DFT-r2SCAN run on Al2RhZr (Cmcm) finished: V/N = 16.8 Å3/atom
DFT-r2SCAN run on Co3W2Si (P6_3/mmc), (11-23) face finished: γ_surf = 3.06 J/m^2
rev-vdW-DF2 run on Ga8SbBr8Cl7 (P2) finished: V/N = 30.1 Å3/atom
r²SCAN+rVV10 run on delafossite GaCuO2 finished: compression modulus = 179 GPa; vs experiment: bulk modulus = 202 GPa (delafossite, powder)
DFT-r2SCAN run on L21 InAu2Y finished: shear modulus = 24 GPa, E-modulus = 67 GPa
DFT-r2SCAN run on Os3Mn2Si (I4/mmm), (1 0 0) face finished: work function φ = 4.83 eV
DFT-r2SCAN run on YLiK2H6 (Fm-3m) finished: density = 1.92 g/cm^3, energy relative to the most stable decomposition products = 132 meV atom⁻¹, cohesive energy Ec = 2.51 eV atom⁻¹
DFT-PBEsol run on Au2RuReNb2 (Pmma) finished: E_form = -0.14 eV atom⁻¹
r²SCAN+rVV10 run on ordered CdTe0.25Se0.75 (Pmm2) finished: compression modulus = 51 GPa
DFT-r2SCAN run on YCaGe2 (Cmcm) finished: compression modulus = 50 GPa
r²SCAN+rVV10 run on YTbB4 (P6/mmm), (20-23) face finished: γ_surf = 2.20 J/m^2
DFT-r2SCAN run on Ni2MgSi2 (I4/mmm), (1 0 2) face, without spin polarization finished: work function φ = 4.31 eV
DFT-HSE06 run on Sr3Mn2O8 (R-3m) finished: computed bandgap = 3.64 eV
DFT-HSE06 run on ZnLi2Se2 (P4_2/nmc) finished: computed bandgap = 2.76 eV
DFT-HSE06 run on GaMg6AgSe8 (F-43m) finished: computed bandgap = 1.20 eV
DFT-r2SCAN run on AlSi2B4O5N4(OH) (P-1) finished: shear modulus = 51 GPa, E-modulus = 124 GPa
r²SCAN+rVV10 run on SnGdI8O23F (P1) finished: E_form = -0.76 eV atom⁻¹
r²SCAN+rVV10 run on Th2Ba3Ge3 (P6_3/mcm), (0001) face finished: work function φ = 2.53 eV
DFT-r2SCAN run on Sn3Ga16Zn5Sb24 (P2) finished: shear modulus = 28 GPa, E-modulus = 70 GPa
r²SCAN+rVV10 run on La9C48O8 (P-3m1) finished: compression modulus = 120 GPa
r²SCAN+rVV10 run on Cd3Cs2S4 (Ibam) finished: density = 4.67 g/cm^3, energy relative to the most stable decomposition products = -43 meV atom⁻¹, cohesive energy Ec = 3.06 eV atom⁻¹
DFT-r2SCAN run on Ni2Ca3GeSi3O15 (C2/c) finished: magnetization M = 0.00 μ_B/atom
DFT-r2SCAN run on AlMgY (P-62m) finished: magnetization M = 0.00 μ_B/atom
DFT-r2SCAN run on Al4BeSbAs3Te (Cm) finished: computed minimum direct energy gap = 1.33 eV
r²SCAN+rVV10 run on MoBi31As16SeS31 (Pm) finished: density = 7.16 g/cm^3, energy relative to the most stable decomposition products = 42 meV atom⁻¹, cohesive energy Ec = 3.19 eV atom⁻¹
r²SCAN+rVV10 run on MgRb2Sb4O12 (R-3) finished: shear modulus = 50 GPa, E-modulus = 128 GPa
DFT (LDA) run on pyrite-type NiP2, (1 0 0) face, without spin polarization finished: work function φ = 5.03 eV
DFT-PBEsol run on CoLaGe (P4/nmm) finished: E_form = -0.64 eV atom⁻¹
r²SCAN+DMFT at 600 K with a fixed double counting run on HgAuMn (I4mm), double counting: fixed, kelvin: 600 finished: minimum of the magnetic-ion character at the VBM and at the CBM (DMFT, 0 if gapless or if the gap is set by a wide band) = 0.00 %
DFT-r2SCAN run on B3AsP2 (Cc) finished: E_form = -0.35 eV atom⁻¹
DFT-r2SCAN run on TcYN2 (Pnma) finished: E_form = -1.06 eV atom⁻¹
DFT-r2SCAN run on Sc2ZrGa (Cmcm) finished: V/N = 20.9 Å3/atom